First-principles data

r2SCAN+rVV10 predicts that monoclinic SrCaPb2Cl8 in P2/m has an average volume per atom of 30.5 A^3/atom.

r2SCAN+rVV10 predicts that triclinic Tl4PdP2S8 in P-1 has an average volume per atom of 24.7 A^3/atom.

r2SCAN meta-GGA gives tetragonal MnNi9Sn2 in P4/mmm an average volume per atom of 12.1 A^3/atom.

r2SCAN+rVV10 gives rhombohedral Na3Sc3TeSe8 in R-3m an average volume per atom of 24.3 A^3/atom.

r2SCAN meta-GGA gives monoclinic Sc3Au2Al4 in C2/m an average volume per atom of 18.4 A^3/atom.

r2SCAN meta-GGA predicts that cubic Ag7Ga in Fm-3m has an average volume per atom of 17.1 A^3/atom.

r2SCAN meta-GGA gives orthorhombic Hf3Co2Si3 in Cmcm an average volume per atom of 15.0 A^3/atom.

r2SCAN meta-GGA predicts that Rb2NaCdF6 in Fm-3m has an average volume per atom of 16.4 A^3/atom.

r2SCAN meta-GGA gives Ti4SnGeC2 in P-6m2 an average volume per atom of 14.1 A^3/atom.

r2SCAN meta-GGA gives cubic La5Ir3Ga2 in I213 an average volume per atom of 24.8 A^3/atom.

r2SCAN+rVV10 predicts that C4H14Cl2N2Pd in P21/c has an average volume per atom of 9.7 A^3/atom. Experiment gives it a volume of 10.42 Å³/atom (293 K, diffraction).

r2SCAN+rVV10 predicts that monoclinic K7Fe5S10 in C2/c has an average volume per atom of 25.0 A^3/atom.

r2SCAN meta-GGA gives tetragonal Sr2Rh3PtSb4 in P-4m2 an average volume per atom of 22.4 A^3/atom.

r2SCAN meta-GGA predicts that hexagonal Ta5Si3B in P63/mcm has an average volume per atom of 14.5 A^3/atom.

r2SCAN+rVV10 gives rhombohedral CsNa2InBr6 in R3 an average volume per atom of 32.6 A^3/atom.

r2SCAN meta-GGA predicts that cubic HfNiRhAl in F-43m has an average volume per atom of 14.7 A^3/atom.